Within DFT-PBE, ZnCoO$_2$ (space group P3m1) (P3m1-type order, 33% pairs of dissimilar atoms) (remark: doubtful) is found to have a D(E) averaged from about 0.4 eV below to about 0.4 eV above E$_F$ of 0.433 states/eV per atom and a degree of spin polarisation around E$_F$ of -75.53 %.
Within DFT-r2SCAN, RhRu$_{11}$ (space group Amm2) (+2.4% (010) biaxial strain) is found to have a D(E) averaged from about 0.4 eV below to about 0.4 eV above E$_F$ of 0.864 states/eV per atom and a half-trace of the in-plane stress tensor (compression negative) of 15.27 GPa.
CoFeB (space group Cm) was studied in DFT-PBE, where its D(E) averaged from about 0.4 eV below to about 0.4 eV above E$_F$ equals 0.843 states/eV per atom, its degree of spin polarisation around E$_F$ equals -35.22 % and its largest atomic spin magnetic moment equals 2.112 μ_B.
Within DFT-r2SCAN, W$_2$Ta$_2$ZrHf (space group Pmma) (remark: doubtful) is found to have a D(E) averaged from about 0.4 eV below to about 0.4 eV above E$_F$ of 0.853 states/eV per atom.
Sn$_2$W$_2$SSe$_7$ (space group P3m1) was studied in DFT (LDA), where its D(E) averaged from about 0.4 eV below to about 0.4 eV above E$_F$ equals 0.291 states/eV per atom.
Within DFT-r2SCAN, Sn$_2$CGe (space group Cm) is found to have a D(E) averaged from about 0.4 eV below to about 0.4 eV above E$_F$ of 0.080 states/eV per atom.
ordered MoSe$_{0.75}$Te$_{1.25}$ (space group Pm) was studied in rev-vdW-DF2 (remark: doubtful: the average over energy may be far from the value at the Fermi level itself, and can even change the other way), where its D(E) averaged from about 0.4 eV below to about 0.4 eV above E$_F$ equals 0.345 states/eV per atom.
Within DFT-PBEsol, Nb$_5$C$_6$ (space group P6$_3$/mcm) is found to have a D(E) averaged from about 0.4 eV below to about 0.4 eV above E$_F$ of 0.326 states/eV per atom.
Within PBE+D3(BJ), WVSe$_2$Te$_2$ (space group P3m1) is found to have a D(E) averaged from about 0.4 eV below to about 0.4 eV above E$_F$ of 0.350 states/eV per atom, a degree of spin polarisation around E$_F$ of -24.22 % and a largest atomic spin magnetic moment of 0.783 μ_B.
Experiment gives MnPt3 (Cu3Au type, Pm-3m) an ordered moment of 3.6 μB (for Mn, 77 K, neutron diffraction and magnetization). L12 MnPt$_3$ (space group Pm$\bar{3}$m) (FM) was studied in DFT-PBEsol, where its D(E) averaged from about 0.4 eV below to about 0.4 eV above E$_F$ equals 0.829 states/eV per atom, its degree of spin polarisation around E$_F$ equals 31.21 % and its largest atomic spin magnetic moment equals 3.804 μ_B.
Within DFT (LDA), NiCo$_2$RuSi$_8$ (space group Cmmm) is found to have a D(E) averaged from about 0.4 eV below to about 0.4 eV above E$_F$ of 0.341 states/eV per atom.
In experiments on Fe3Se4 (monoclinic Cr3S4 type, C2/m), the ordered moment is 2.27 μB (powder, for Fe, 4.2 K, neutron diffraction). Within DFT-PBEsol, Cr3S4-type triiron tetraselenide (opposite spins on successive (010) layers) is found to have a D(E) averaged from about 0.4 eV below to about 0.4 eV above E$_F$ of 1.090 states/eV per atom and a largest atomic spin magnetic moment of 1.799 μ_B.
Ti2CoAuP2 (space group Pmn21) was studied in PW91, where its D(E) averaged from about 0.4 eV below to about 0.4 eV above E$_F$ equals 0.726 states/eV per atom.
ReMo$_3$S$_8$ (space group Pmm2) (+1.5% strain along [010], no Poisson relaxation) was studied in GFN1-xTB (tight binding) (remark: doubtful: it relaxed to a cell whose proportions differ from the given one's by over 8%), where its D(E) averaged from about 0.4 eV below to about 0.4 eV above E$_F$ equals 0.230 states/eV per atom, its strain energy equals 0.903 meV/atom and its σ$_{uniaxial}$ (tensile > 0) equals 1.068 GPa.
TaHf$_6$Si$_7$ (space group C2/m) was studied in rSCAN, where its D(E) averaged from about 0.4 eV below to about 0.4 eV above E$_F$ equals 0.307 states/eV per atom.
Mo$_4$ZrRuN$_6$ (space group P3m1) (under uniaxial strain of -2% in the [1$\bar{1}$00] direction) was studied in PBE+rVV10L, where its D(E) averaged from about 0.4 eV below to about 0.4 eV above E$_F$ equals 0.545 states/eV per atom.